DFT results

According to DFT-r2SCAN, K₂PdAs₂ [#63] has a largest atomic moment of 0.10 μB, a magnetisation of 0.04 T, a size of the spin polarisation at Fermi level of 39 % and a lead of parallel spins over the best other order of 8 meV per magnetic atom. At the DFT-r2SCAN level, LiLuO₂ [#62] shows a density of 7.54 g/cm³, an energy above competing phases of -27 meV/atom and a cohesive energy of 6.04 eV/atom. According to r2SCAN+U, huntite-type TbFe₃(BO₃)₄ has a spin polarisation of a current along its best direction of 0.0 %, a largest altermagnetic splitting of 0.00 eV and a mean altermagnetic splitting of 0.000 eV. At the DFT-PBEsol level, Z-phase CrNbN shows a net moment of 0.0 μB per atom. At the PBE0 level, RbBrF₄ [#140] shows a net moment of 0.0 μB per atom. According to r2SCAN+rVV10, AgBiTe2 [P21/m] has a volume of 31 Å³ per atom. Experimentally, AgBiTe2 (P-3m1) has a volume of 29.89 Å³/atom (diffraction). At the DFT-r2SCAN level, perovskite SrRhO₃ [#62] shows a density of 6.53 g/cm³, an energy above competing phases of 19 meV/atom, a cohesive energy of 4.99 eV/atom and a states at Fermi level of 0.41 per eV per atom. At the r2SCAN+rVV10 level, La(OH)₃·5H₂O [#8] shows a volume of 10 Å³ per atom.